Relaxed structures from a DFT study of Rh on Si's site in Si (Fd-3m)

They can include metastable forms, forms that only their symmetry keeps from distorting, and reference structures, such as a clean host or a free molecule. Many lattices were held, and may come from another functional.

A supercell with the defect (1 Rh and 63 Si atoms, charge -1), relaxed in r2SCAN:
64
Lattice="0 0 10.8796 0 -10.8796 0 10.8796 0 0" pbc="T T T"
Rh 0.68 -10.199 0.68
Si 6.121 -10.199 0.68
Si 3.388 -7.492 0.672
Si 8.853 -7.492 0.687
Si 0.681 -4.759 0.68
Si 6.121 -4.759 0.68
Si 3.388 -2.027 0.687
Si 8.853 -2.027 0.672
Si 10.231 -8.871 2.008
Si 4.754 -8.841 2.038
Si 2.039 -6.126 2.038
Si 7.482 -6.121 2.036
Si 4.759 -3.398 2.036
Si 10.202 -3.392 2.038
Si 7.487 -0.678 2.038
Si 2.009 -0.648 2.008
Si 3.388 -10.207 3.387
Si 8.853 -10.192 3.387
Si 0.673 -7.492 3.387
Si 6.122 -7.483 3.396
Si 3.397 -4.758 3.396
Si 8.844 -4.76 3.396
Si 0.688 -2.027 3.387
Si 6.119 -2.036 3.396
Si 2.039 -8.841 4.753
Si 7.482 -8.843 4.758
Si 4.759 -6.121 4.758
Si 10.204 -6.121 4.758
Si 2.037 -3.398 4.758
Si 7.483 -3.397 4.758
Si 4.759 -0.676 4.758
Si 10.202 -0.678 4.753
Si 0.681 -10.199 6.119
Si 6.121 -10.199 6.12
Si 3.397 -7.483 6.121
Si 8.844 -7.483 6.118
Si 0.681 -4.759 6.12
Si 6.121 -4.759 6.12
Si 3.397 -2.036 6.118
Si 8.844 -2.036 6.121
Si 4.759 -8.843 7.481
Si 10.202 -8.841 7.486
Si 2.037 -6.121 7.481
Si 7.483 -6.121 7.482
Si 4.759 -3.397 7.482
Si 10.204 -3.398 7.481
Si 2.039 -0.677 7.486
Si 7.482 -0.676 7.481
Si 6.119 -7.483 8.843
Si 3.397 -4.76 8.843
Si 8.844 -4.758 8.843
Si 6.122 -2.036 8.843
Si 3.388 -10.192 8.852
Si 8.853 -10.206 8.852
Si 0.688 -7.492 8.852
Si 0.674 -2.026 8.852
Si 2.009 -8.871 10.231
Si 7.487 -8.841 10.201
Si 4.759 -6.12 10.203
Si 10.202 -6.126 10.201
Si 2.039 -3.392 10.201
Si 7.482 -3.398 10.203
Si 4.754 -0.678 10.201
Si 10.232 -0.647 10.231

A supercell with the defect (1 Rh and 215 Si atoms, charge -1), relaxed in r2SCAN:
216
Lattice="0 0 16.3194 0 -16.3194 0 16.3194 0 0" pbc="T T T"
Si 3.372 -12.985 0.646
Si 6.119 -15.645 0.672
Si 11.563 -15.641 0.687
Rh 0.656 -15.387 0.704
Si 8.841 -12.92 0.68
Si 14.274 -12.945 0.729
Si 0.679 -10.226 0.681
Si 6.111 -10.212 0.674
Si 11.553 -10.194 0.69
Si 3.395 -7.485 0.678
Si 8.836 -7.472 0.681
Si 14.286 -7.484 0.681
Si 6.109 -4.752 0.678
Si 0.682 -4.744 0.678
Si 11.579 -4.745 0.682
Si 3.372 -1.997 0.672
Si 8.841 -2.044 0.679
Si 14.334 -1.974 0.682
Si 1.931 -0.563 1.885
Si 4.756 -14.283 2.031
Si 10.198 -14.279 2.043
Si 2.017 -11.619 2.027
Si 7.476 -11.561 2.038
Si 12.909 -11.556 2.046
Si 4.746 -8.856 2.037
Si 15.641 -8.852 2.039
Si 10.191 -8.832 2.041
Si 2.035 -6.116 2.034
Si 7.465 -6.118 2.035
Si 12.924 -6.119 2.041
Si 4.739 -3.378 2.02
Si 10.197 -3.405 2.042
Si 15.638 -3.383 2.042
Si 7.478 -0.681 2.036
Si 12.917 -0.677 2.056
Si 15.512 -14.346 2.167
Si 3.348 -15.634 3.345
Si 0.678 -1.974 3.345
Si 8.837 -15.642 3.399
Si 0.631 -12.946 3.405
Si 6.115 -12.925 3.392
Si 11.549 -12.916 3.41
Si 3.379 -10.234 3.38
Si 8.832 -10.195 3.398
Si 14.274 -10.203 3.405
Si 0.679 -7.484 3.394
Si 6.105 -7.484 3.392
Si 11.558 -7.477 3.4
Si 8.831 -4.764 3.397
Si 14.283 -4.755 3.396
Si 3.391 -4.744 3.386
Si 6.107 -2.038 3.389
Si 11.555 -2.044 3.4
Si 14.174 -15.637 3.505
Si 2.025 -14.278 4.749
Si 2.034 -8.855 4.748
Si 4.748 -6.114 4.747
Si 2.023 -3.366 4.726
Si 4.726 -0.673 4.725
Si 7.474 -14.28 4.756
Si 12.85 -14.271 4.829
Si 4.752 -11.567 4.753
Si 10.189 -11.555 4.762
Si 15.634 -11.556 4.77
Si 7.47 -8.836 4.757
Si 12.918 -8.837 4.762
Si 10.195 -6.118 4.76
Si 15.638 -6.119 4.755
Si 7.469 -3.399 4.753
Si 12.918 -3.401 4.761
Si 10.194 -0.681 4.764
Si 15.623 -0.677 4.762
Si 0.673 -15.641 6.116
Si 6.101 -15.641 6.1
Si 3.389 -12.926 6.112
Si 8.833 -12.921 6.121
Si 14.269 -12.916 6.13
Si 0.67 -10.194 6.126
Si 6.111 -10.202 6.112
Si 11.558 -10.2 6.122
Si 3.393 -7.484 6.103
Si 8.836 -7.481 6.118
Si 14.279 -7.477 6.121
Si 6.114 -4.763 6.111
Si 11.558 -4.759 6.121
Si 0.678 -4.746 6.101
Si 3.391 -2.036 6.104
Si 8.833 -2.043 6.115
Si 14.279 -2.044 6.125
Si 11.518 -15.642 6.162
Si 4.754 -14.28 7.473
Si 10.178 -14.276 7.501
Si 15.637 -14.279 7.481
Si 2.036 -11.558 7.476
Si 7.473 -11.557 7.476
Si 12.918 -11.555 7.491
Si 4.755 -8.836 7.471
Si 10.198 -8.839 7.482
Si 15.639 -8.832 7.488
Si 2.036 -6.119 7.464
Si 7.477 -6.118 7.477
Si 12.919 -6.118 7.484
Si 4.754 -3.399 7.466
Si 10.198 -3.397 7.481
Si 15.637 -3.405 7.482
Si 2.035 -0.68 7.475
Si 7.471 -0.679 7.469
Si 12.916 -0.681 7.485
Si 3.399 -15.643 8.834
Si 8.838 -15.643 8.841
Si 14.281 -15.642 8.842
Si 0.68 -12.92 8.839
Si 6.119 -12.923 8.834
Si 11.558 -12.921 8.847
Si 3.398 -10.197 8.832
Si 8.84 -10.203 8.84
Si 14.281 -10.195 8.848
Si 0.679 -7.472 8.844
Si 6.119 -7.482 8.835
Si 11.561 -7.481 8.843
Si 3.399 -4.767 8.826
Si 8.841 -4.761 8.839
Si 14.283 -4.764 8.849
Si 0.681 -2.044 8.838
Si 6.119 -2.045 8.829
Si 11.564 -2.043 8.847
Si 2.042 -14.281 10.197
Si 7.496 -14.278 10.184
Si 12.924 -14.28 10.205
Si 4.759 -11.556 10.191
Si 10.203 -11.557 10.206
Si 15.641 -11.561 10.203
Si 2.04 -8.842 10.202
Si 7.481 -8.84 10.199
Si 12.923 -8.836 10.21
Si 4.76 -6.121 10.195
Si 10.202 -6.118 10.203
Si 15.644 -6.117 10.214
Si 2.042 -3.41 10.191
Si 7.482 -3.399 10.197
Si 12.926 -3.398 10.21
Si 4.765 -0.684 10.189
Si 10.21 -0.679 10.208
Si 15.644 -0.681 10.202
Si 6.157 -15.647 11.522
Si 3.406 -2.053 11.543
Si 0.688 -15.644 11.56
Si 11.579 -15.64 11.578
Si 3.408 -12.921 11.551
Si 8.845 -12.922 11.56
Si 14.287 -12.925 11.565
Si 0.686 -10.212 11.569
Si 6.122 -10.202 11.558
Si 11.567 -10.201 11.568
Si 3.401 -7.481 11.559
Si 8.844 -7.482 11.56
Si 14.288 -7.484 11.574
Si 0.682 -4.752 11.571
Si 6.124 -4.763 11.556
Si 11.568 -4.763 11.566
Si 8.851 -2.045 11.56
Si 14.29 -2.038 11.572
Si 4.826 -14.273 12.854
Si 10.206 -14.279 12.925
Si 15.648 -14.283 12.924
Si 2.043 -11.583 12.934
Si 7.488 -11.555 12.92
Si 12.926 -11.567 12.928
Si 15.643 -8.855 12.934
Si 4.76 -8.843 12.919
Si 10.208 -8.836 12.924
Si 2.041 -6.122 12.922
Si 7.484 -6.121 12.92
Si 12.932 -6.113 12.932
Si 4.763 -3.405 12.916
Si 10.213 -3.399 12.926
Si 15.659 -3.378 12.94
Si 2.061 -0.691 12.903
Si 7.49 -0.683 12.914
Si 12.954 -0.672 12.953
Si 3.508 -15.661 14.171
Si 8.845 -15.643 14.28
Si 14.334 -15.634 14.332
Si 0.714 -12.985 14.307
Si 6.129 -12.921 14.271
Si 11.567 -12.925 14.29
Si 3.401 -10.209 14.279
Si 8.847 -10.197 14.281
Si 14.299 -10.234 14.3
Si 0.682 -7.485 14.285
Si 6.121 -7.481 14.279
Si 11.576 -7.484 14.286
Si 3.4 -4.761 14.279
Si 8.853 -4.766 14.28
Si 14.293 -4.744 14.288
Si 6.137 -2.053 14.273
Si 0.688 -1.996 14.307
Si 11.575 -2.036 14.288
Si 2.13 -14.457 15.55
Si 7.483 -14.281 15.638
Si 4.745 -11.583 15.636
Si 10.204 -11.558 15.644
Si 2.036 -8.854 15.643
Si 12.931 -8.854 15.645
Si 7.478 -8.842 15.639
Si 4.757 -6.123 15.638
Si 10.216 -6.118 15.644
Si 15.645 -6.116 15.645
Si 2.048 -3.388 15.631
Si 7.488 -3.41 15.637
Si 4.777 -0.691 15.619
Si 10.204 -0.68 15.644
Si 12.93 -14.278 15.655
Si 15.653 -11.619 15.662
Si 12.954 -3.366 15.656
Si 15.795 -0.563 15.749

A supercell with the defect (1 Rh and 63 Si atoms, charge -1), relaxed in HSE06 with r2SCAN's correction to the forces for the k-mesh:
64
Lattice="0 0 10.8634 0 -10.8634 0 10.8634 0 0" pbc="T T T"
Rh 0.68 -10.185 0.678
Si 6.112 -10.185 0.678
Si 3.383 -7.483 0.671
Si 8.84 -7.483 0.685
Si 0.68 -4.754 0.678
Si 6.112 -4.754 0.678
Si 3.383 -2.025 0.685
Si 8.84 -2.025 0.671
Si 10.216 -8.858 2.006
Si 4.745 -8.827 2.036
Si 2.034 -6.117 2.036
Si 7.469 -6.111 2.034
Si 4.75 -3.392 2.034
Si 10.185 -3.387 2.036
Si 7.475 -0.676 2.036
Si 2.004 -0.646 2.006
Si 3.383 -10.193 3.381
Si 8.84 -10.178 3.381
Si 0.673 -7.483 3.381
Si 6.113 -7.473 3.39
Si 3.392 -4.753 3.39
Si 8.831 -4.755 3.39
Si 0.687 -2.025 3.381
Si 6.111 -2.035 3.39
Si 2.034 -8.827 4.747
Si 10.185 -0.676 4.747
Si 7.469 -8.829 4.752
Si 4.75 -6.111 4.752
Si 10.187 -6.111 4.752
Si 2.032 -3.392 4.752
Si 7.469 -3.392 4.752
Si 4.75 -0.674 4.752
Si 0.68 -10.185 6.11
Si 6.112 -10.185 6.11
Si 3.392 -7.473 6.111
Si 8.831 -7.473 6.109
Si 0.68 -4.754 6.11
Si 6.112 -4.754 6.11
Si 3.392 -2.035 6.109
Si 8.831 -2.035 6.111
Si 4.75 -8.829 7.471
Si 10.185 -8.827 7.477
Si 2.032 -6.111 7.471
Si 7.469 -6.111 7.471
Si 4.75 -3.392 7.471
Si 10.187 -3.392 7.471
Si 2.034 -0.676 7.477
Si 7.469 -0.674 7.471
Si 3.383 -10.178 8.838
Si 8.84 -10.193 8.838
Si 0.687 -7.483 8.838
Si 6.111 -7.473 8.829
Si 3.392 -4.755 8.829
Si 8.831 -4.753 8.829
Si 0.673 -2.025 8.838
Si 6.113 -2.035 8.829
Si 2.004 -8.858 10.218
Si 7.475 -8.827 10.187
Si 4.75 -6.111 10.189
Si 10.185 -6.117 10.187
Si 2.034 -3.387 10.187
Si 7.469 -3.392 10.189
Si 4.745 -0.676 10.187
Si 10.216 -0.646 10.218

A supercell with the defect (1 Rh and 63 Si atoms, charge -1), relaxed in PBEsol with r2SCAN's correction to the forces for the k-mesh:
64
Lattice="0 0 10.8716 0 -10.8716 0 10.8716 0 0" pbc="T T T"
Rh 1.038 -10.553 0.564
Si 8.986 -7.627 0.647
Si 3.344 -7.511 0.632
Si 8.869 -1.985 0.632
Si 6.104 -10.179 0.674
Si 6.116 -4.758 0.68
Si 0.666 -4.745 0.673
Si 3.224 -1.865 0.751
Si 10.538 -9.179 1.805
Si 4.718 -8.837 2.031
Si 7.539 -6.179 1.995
Si 2.04 -6.121 2.014
Si 10.196 -3.359 2.031
Si 4.686 -3.327 2.02
Si 7.48 -0.681 2.014
Si 1.926 -0.565 2.497
Si 8.946 -10.232 3.297
Si 0.72 -7.587 3.297
Si 6.124 -7.487 3.362
Si 3.387 -4.752 3.381
Si 8.846 -4.765 3.361
Si 6.111 -2.029 3.381
Si 3.495 -10.166 3.558
Si 0.653 -2.135 3.557
Si 7.529 -8.856 4.679
Si 10.215 -6.17 4.679
Si 4.769 -6.105 4.729
Si 7.464 -3.41 4.729
Si 2.055 -8.794 4.809
Si 2.054 -3.458 4.822
Si 4.818 -0.695 4.822
Si 10.154 -0.696 4.808
Si 0.666 -10.179 6.12
Si 6.171 -10.18 6.102
Si 8.828 -7.469 6.067
Si 3.414 -7.419 6.141
Si 0.667 -4.813 6.102
Si 6.1 -4.741 6.109
Si 8.778 -2.055 6.141
Si 3.397 -2.038 6.143
Si 4.773 -8.816 7.471
Si 10.167 -8.808 7.458
Si 2.051 -6.061 7.493
Si 7.468 -6.109 7.452
Si 4.749 -3.39 7.507
Si 10.175 -3.415 7.471
Si 2.022 -0.663 7.478
Si 7.419 -0.693 7.492
Si 8.774 -10.184 8.774
Si 3.331 -10.131 8.838
Si 0.672 -7.417 8.776
Si 6.107 -7.441 8.835
Si 8.8 -4.749 8.835
Si 0.618 -1.973 8.837
Si 3.369 -4.7 8.885
Si 6.059 -2.01 8.885
Si 1.853 -8.796 10.181
Si 7.466 -8.821 10.175
Si 4.731 -6.104 10.202
Si 10.18 -6.107 10.175
Si 7.463 -3.372 10.202
Si 1.985 -3.313 10.217
Si 4.672 -0.626 10.217
Si 10.153 -0.494 10.178

A supercell with the defect (1 Rh and 63 Si atoms, charge -1), relaxed in PBEsol with r2SCAN's correction to the forces for the k-mesh:
64
Lattice="0 0 10.8716 0 -10.8716 0 10.8716 0 0" pbc="T T T"
Rh 0.68 -10.193 0.679
Si 6.116 -10.193 0.679
Si 3.383 -7.49 0.67
Si 8.849 -7.49 0.687
Si 0.68 -4.757 0.679
Si 6.116 -4.757 0.679
Si 3.383 -2.025 0.687
Si 8.849 -2.025 0.67
Si 10.23 -8.871 2
Si 4.747 -8.835 2.037
Si 2.035 -6.122 2.037
Si 7.475 -6.116 2.036
Si 4.754 -3.395 2.036
Si 10.194 -3.388 2.037
Si 7.481 -0.676 2.037
Si 1.998 -0.639 2
Si 3.383 -10.202 3.382
Si 8.849 -10.184 3.382
Si 0.672 -7.49 3.382
Si 6.117 -7.479 3.393
Si 3.394 -4.756 3.393
Si 8.838 -4.758 3.393
Si 0.689 -2.025 3.382
Si 6.115 -2.035 3.393
Si 2.035 -8.835 4.749
Si 10.194 -0.676 4.749
Si 7.475 -8.836 4.755
Si 4.753 -6.116 4.755
Si 10.195 -6.116 4.755
Si 2.034 -3.395 4.755
Si 7.475 -3.394 4.755
Si 4.754 -0.675 4.755
Si 0.68 -10.193 6.114
Si 6.116 -10.193 6.114
Si 3.394 -7.479 6.115
Si 8.838 -7.479 6.113
Si 0.68 -4.757 6.114
Si 6.116 -4.757 6.114
Si 3.394 -2.035 6.113
Si 8.838 -2.035 6.115
Si 4.754 -8.836 7.477
Si 10.194 -8.835 7.483
Si 2.034 -6.116 7.477
Si 7.475 -6.116 7.477
Si 4.753 -3.394 7.477
Si 10.195 -3.395 7.477
Si 2.035 -0.676 7.483
Si 7.475 -0.675 7.477
Si 3.383 -10.184 8.847
Si 8.849 -10.202 8.847
Si 0.689 -7.49 8.847
Si 6.115 -7.479 8.836
Si 3.394 -4.758 8.836
Si 8.838 -4.756 8.836
Si 0.672 -2.025 8.847
Si 6.117 -2.035 8.836
Si 1.998 -8.871 10.232
Si 7.481 -8.835 10.195
Si 4.754 -6.116 10.197
Si 10.194 -6.122 10.195
Si 2.035 -3.388 10.195
Si 7.475 -3.395 10.197
Si 4.747 -0.676 10.195
Si 10.23 -0.639 10.232
